Computed values

Within PET-OMat-S (machine-learned potential), gamma′-Co3Ta is found to have a volume of 12.0 Å³/atom. As measured, it has a volume of 12.36 Å³/atom (diffraction).

bcc Nb (-2% uniaxial deformation along [001]) was studied in rev-vdW-DF2, where its volume equals 17.8 Å³/atom. Experiment gives unstrained Nb (Im-3m) a volume of 18.07 Å³/atom (diffraction).